Compound	Symmetry	Case	Method	Remark	Result	experiment
TiTaSi	Pnma	-	MACE-MPA-0 (machine-learned potential)	-	volume 16 Å³/atom	-
Fe₂CoNi₃B₆	Amm2	-2.25% equibiaxial strain in (010), other strain components zero	GGA-PBEsol	-	density of states within about 0.4 eV of the Fermi level 0.486 states/eV per atom; spin polarisation near the Fermi level -12.34 %; largest spin moment on one atom 0.855 μB; energy relative to the unstrained cell 18.20 meV/atom; mean in-plane stress, positive in tension -17.28 GPa	-
Bi2Sb2Se3Te3	Cm	at 1.5 GPa	PBE+D3(BJ)	-	longest distance from Bi to its first shell of neighbours 3.226 Å; change in volume -3.404 %	-
LaLuNi2O6	Imm2	spins alternating (110) planes	GGA-PBE	-	net magnetic moment 0.0 μB/atom	-
HFeSe2	Pnnm	-	DFT-LDA	-	volume 13 Å³/atom	-
ordered Ge₀.₆₂₅Si₀.₃₇₅	P3m1	-2.4% [0001] uniaxial strain	Tersoff (force field)	-	energy relative to the unstrained cell 6.330 meV/atom; uniaxial stress, positive in tension -3.919 GPa	-
LiCaAgAl	F4̄3m	-	revTPSS	-	density of states within about 0.2 eV of the Fermi level 0.549 states/eV per atom; mean Fermi velocity 4.759 10⁵ m/s	-
InGaN2	Cm	+0.5% uniaxial strain along [001]	SevenNet-l3i5 (machine-learned potential)	-	volume 14 Å³/atom	-
Sr₂HfZrO₆	P4/mmm	-	GGA-PBEsol	-	volume 14 Å³/atom	-
HfZrTi2Si4	Pm	+2.4% biaxial strain in the (001) plane	GGA-PBEsol	-	longest distance from Hf to its first shell of neighbours 2.811 Å; strain normal to the (001) plane -1.941 %	-
ordered MoS₀.₅Se₁.₅	-	two-dimensional structure, isotropic in-plane strain of +0.75%	Stillinger-Weber (force field)	without LO-TO splitting	highest zone-center phonon frequency 468 cm-1	-
CrMoO6	P4/mmm	-	CHGNet 0.3.0 (machine-learned potential)	-	elastic constant C44 35.65 GPa; Poisson's ratio (Hill average) 0.291; longitudinal speed of sound in a polycrystal 8.041 km/s; transverse speed of sound in a polycrystal 4.363 km/s; elastic Debye temperature 614.3 K	-
ScNbO₄	Cmmm	with the lattice vectors of GaNbO₄	GGA-PBEsol	without LO-TO splitting	highest zone-center phonon frequency 885 cm-1	-
ordered Sn₀.₅Ge₀.₅	Imm2	+3.6% [010] uniaxial strain	GGA-PBEsol	-	density of states within about 0.2 eV of the Fermi level 0.106 states/eV per atom; energy relative to the unstrained cell 7.901 meV/atom; uniaxial stress, positive in tension 2.470 GPa	-
cubic WC	-	-	rev-vdW-DF2	-	volume 10 Å³/atom	WC (P-6m2): volume 10.38 Å³/atom (diffraction)
CSi₃	P4̄m2	-	Tersoff (force field)	without LO-TO splitting	highest zone-center phonon frequency 870 cm-1	-
ordered Sn₀.₅Si₀.₅O₂	Cmmm	ε_biax = +1.2% in the (010) plane	LDA (VWN)	-	computed smallest direct gap 1.808 eV	-
AgAlO2	Pna21	+2.4% biaxial strain in the (010) plane	GGA-PBEsol	-	computed band gap 0.8 eV	unstrained AgAlO2 (orthorhombic β, Pna21): band gap 2.95 eV
CuGaS₂	P3m1	-	SevenNet-l3i5 (machine-learned potential)	-	shear modulus (Hill average) 25.54 GPa; Young's modulus (Hill average) 68.21 GPa; elastic constant C11 104.4 GPa; elastic constant C12 58.20 GPa; elastic constant C13 39.26 GPa; elastic constant C33 139.5 GPa	-
TaRhCo₂	P4/mmm	-	GGA-PBEsol	without LO-TO splitting	highest zone-center phonon frequency 258 cm-1	-
GeTiO₄	Cmmm	-	MACE-MPA-0+D3(BJ) (machine-learned potential)	-	volume 10 Å³/atom	-
Ag2CuSn	P3m1	at 2.5 GPa	WC	doubtful	mean Fermi velocity 9.274 10⁵ m/s	-
Cu₂ScAlO₄	P3̄m1	-	r2SCAN+rVV10	-	lowest optical phonon at the zone centre (negative if imaginary) 60.27 cm⁻¹	-
Li₂Ta₂P₃Cl₃	Amm2	-	MACE-MPA-0 (machine-learned potential)	doubtful: it relaxed to a cell whose proportions differ from the given one's by over 8%	lowest optical phonon at the zone centre (negative if imaginary) 33.24 cm⁻¹	-
Cs2Se3	Cmc21	-	DFT-LDA	doubtful: it includes the strain energy of another functional's geometry	formation energy -0.9 eV/atom	-
Mg₂CdZnO₄	P3m1	ε_biax = +3.6% in the (112̄0) plane	GGA-PBE	-	computed smallest direct gap 0.648 eV	-
Sr₂PbTiO₆	I4/m	-	GGA-PBE	without LO-TO splitting	highest zone-center phonon frequency 690 cm-1	-
La2Co3	Cmce	+2% biaxial strain in the (001) plane	GGA-PBEsol	-	lattice constant a 4.786 Å; lattice constant b 10.33 Å; lattice constant c 7.380 Å; density 8.276 g/cm³; mean distance to the nearest neighbour 2.567 Å; shortest distance from La to its first shell of neighbours 2.826 Å	La2Co3 (Cmce): a = 4.853, b = 10.35, c = 7.801 Å (on the paper's own axes)
Al₈Te₂Se₃S₃	P3m1	-	MACE-MPA-0+D3(BJ) (machine-learned potential)	-	lowest optical phonon at the zone centre (negative if imaginary) 14.91 cm⁻¹	-
GaIn₂As₃	Cmcm	pressurized to 3 GPa	GGA-PBEsol	-	volume 24 Å³/atom	-
PbSi₅	P3m1	-	GGA-PBE	-	density of states within about 0.2 eV of the Fermi level 0.146 states/eV per atom	-
YPbPSe	P4/mmm	-	GGA-PBE	-	formation energy -1.0 eV/atom	-